{"compound": "O'3-NaNiO2", "space_group": "C2/m", "system": "-0.75% biaxial strain in the (001) plane", "method": "DFT (r2SCAN)", "net spin moment [Bohr magnetons per atom]": 0.25}
{"compound": "fcc Au", "system": "ε_[110] = +2.4%, uniaxial", "measured": "unstrained Au (Fm-3m): band gap 0 eV (a metal, no gap)", "method": "hybrid DFT (HSE06)", "calculated E_gap [eV]": 0.00}